compound & space group & case & method & remark & result & lab value \\
\hline
TiTaAl$_{4}$ & Amm2, no. 38 & - & DFT-PBEsol & doubtful: it includes the strain energy of another functional's geometry & formation energy per atom -0.3 eV atom⁻¹ & - \\
TaMnRhAl & F$\bar{4}$3m, no. 216 & constrained to the TaMnCoAl lattice & PET-OMat-S (machine-learned potential) & - & bulk modulus B 294 GPa & - \\
AuCuV$_{2}$Te$_{4}$ & P$\bar{6}$m2, no. 187 & - & AM05 & - & magnetic moment per atom 0.5 μB/atom & - \\
AlOCl & - & sheet, on the lattice of FeOCl & WC & - & VBM depth below vacuum 7.9 eV & - \\
perovskite CsCdF3 & - & +3.6% axial strain in the [001] direction & PBE+D3 & doubtful & directional harmonic mean hole mass ⟨1/m$_{h}$*⟩⁻¹ 1.125 m₀ & - \\
Cu$_{2}$Ti$_{3}$TeP$_{6}$O$_{24}$ & R3, no. 146 & ε$_{biax}$ = -3% in the (0001) plane & PBE0+D3(BJ) & - & calculated lowest direct bandgap 2.988 eV & - \\
Li$_{2}$SnMoO$_{6}$ & R3, no. 146 & - & DFT-PBE & - & calculated VBM–CBM gap 2.1 eV & - \\
cotunnite HfO$_{2}$ & - & ε$_{biax}$ = -2.25% in the (100) plane & DFT-r2SCAN & - & mean biaxial stress (tension positive) -11.76 GPa & - \\
ordered Si$_{0.5}$Ge$_{0.5}$O$_{2}$ & Cmmm, no. 65 & ε$_{biax}$ = -1.5% in the (001) plane & DFT-PBEsol & - & lowest optical phonon frequency at Γ (imaginary shown as negative) 177.0 cm⁻¹; mean high-frequency relative permittivity 3.852; isotropically averaged refractive index n(λ → ∞) 1.963 & - \\
ordered SrHf$_{0.5}$Ti$_{0.5}$O$_{3}$ & Pmm2, no. 25 & - & MACE-MPA-0 (machine-learned potential) & without LO-TO splitting & top zone-centre optical mode 776 cm⁻¹ & - \\
SnGeSi2O8 & Pm & - & r2SCAN+D3(BJ)-ATM & - & mean atomic volume 9 Å³ per atom & - \\
ordered Ge$_{0.8}$Sn$_{0.2}$ & I$\bar{4}$m2, no. 119 & - & DFT-r2SCAN & - & density 5.400 g/cc; mean NN distance 2.526 angstrom; cell length a 4.142 angstrom; lattice parameter c 29.35 angstrom; avg. NN distance at the Sn site (4 neighbors) 2.611 angstrom & - \\
Pt3Fe & Cmmm & +4.5% biaxial strain in the (001) plane & LDA (VWN) & - & average DOS within approximately ±0.2 eV of the Fermi level 1.098 states/eV per atom; spin polarization ratio near the Fermi energy -36.24 %; highest spin moment of any atom 3.142 μB & unstrained Pt3Fe (Cu3Au type, Pm-3m): ordered moment = 3.3 μB (for Fe, 0 K, saturation moment) \\
InGaZnO$_{4}$ & R3m, no. 160 & - & PET-MAD-S 1.6+D3(BJ) (machine-learned potential) & without LO-TO splitting & top zone-centre optical mode 653 cm⁻¹ & - \\
parascandolaite (KMgF$_{3}$) & - & ε$_{biax}$ = +1% in the (110) plane & MS2 & - & calculated VBM–CBM gap 7.4 eV & - \\
alpha-PbF$_{2}$ & Pnma, no. 62 & - & DFT (LDA) & - & CBM effective mass 0.88 m₀ & - \\
ordered Si$_{0.5}$Sn$_{0.5}$ & Cm, no. 8 & uniaxial strain ε = +1.5% along [010] & DFT (LDA) & - & average DOS within approximately ±0.2 eV of the Fermi level 0.068 states/eV per atom; E$_{strain}$ 1.770 meV/atom; tension-positive uniaxial stress 1.413 GPa & - \\
ordered PbGe$_{0.5}$Si$_{2.5}$ & Cm, no. 8 & uniaxial strain ε = -2% along [010] & PET-OMAD-S (machine-learned potential) & - & mean atomic volume 24 Å³ per atom & - \\
LaCrO3 & Pnma & spin-polarized, FM & r2SCAN+rVV10 & - & calculated VBM–CBM gap 1.8 eV & LaCrO3 (orthorhombic, Pnma): optical gap = 3.4 eV (optical measurement) \\
Sr$_{2}$PbTiO$_{6}$ & P4/mmm, no. 123 & - & SCAN & doubtful: it includes the strain energy of another functional's geometry & formation energy per atom -2.6 eV atom⁻¹ & - \\
Sn3PbS4 & Pm-3m & - & rev-vdW-DF2 & - & mean atomic volume 26 Å³ per atom & - \\
Au & - & - & DFT-r2SCAN & - & mean atomic volume 18 Å³ per atom & volume = 16.88 Å³/atom (293 K, diffraction) \\
PbNb$_{2}$O$_{6}$ & R3, no. 146 & ε$_{biax}$ = -0.5% in the (0001) plane & DFT-r2SCAN & - & directional harmonic mean hole mass ⟨1/m$_{h}$*⟩⁻¹ 2.045 m₀; E$_{strain}$ 0.711 meV/atom; mean biaxial stress (tension positive) -1.159 GPa & - \\
VMnAl2B2 & Amm2 & - & DFT-PBE & - & average DOS within approximately ±0.2 eV of the Fermi level 0.429 states/eV per atom; spin polarization ratio near the Fermi energy 31.56 %; highest spin moment of any atom 0.830 μB & - \\
GeSb$_{2}$Se$_{4}$ & - & two-dimensional crystal, biaxial in-plane strain ε = -0.75% & HSE06@PBE & doubtful & CBM depth below vacuum 5.2 eV & - \\
Pb2CGe & P-4m2 & - & MACE-MPA-0 (machine-learned potential) & - & elastic tensor component C$_{44}$ 23.15 GPa; ν (Hill average) 0.357; isotropic aggregate V$_{P}$ 3.057 km s⁻¹; S-wave velocity of the polycrystalline material 1.442 km s⁻¹; Debye temperature from elastic constants 165.3 K & - \\
PbSi$_{9}$ & I$\bar{4}$m2, no. 119 & - & TPSS & doubtful: the gap is so narrow that the bands may be crossed or inverted & calculated lowest direct bandgap 0.044 eV & - \\
PtAgAu$_{2}$ & P2/m, no. 10 & - & DFT-PBEsol & - & formation energy per atom 0.0 eV atom⁻¹ & - \\
Hf$_{5}$GaSn$_{3}$ & P6$_{3}$/mcm, no. 193 & - & DFT-PBE & doubtful: it includes the strain energy of another functional's geometry & formation energy per atom -0.5 eV atom⁻¹ & - \\
Fe$_{2}$CSe & Pmc2$_{1}$, no. 26 & constrained to the Fe$_{2}$CTe lattice & DFT-PBE & - & magnetic moment per atom 0.5 μB/atom & - \\
RuIr3Ni2Si3 & P3m1 & - & DFT (LDA) & - & average DOS within approximately ±0.2 eV of the Fermi level 0.680 states/eV per atom & - \\
Sc$_{3}$Al$_{2}$InN$_{6}$ & P1, no. 1 & atomic ordering with P1 symmetry & DFT-r2SCAN & - & directional harmonic mean hole mass ⟨1/m$_{h}$*⟩⁻¹ 0.627 m₀; configurational energy (Cm ordering taken as zero) -3.934 meV/atom & - \\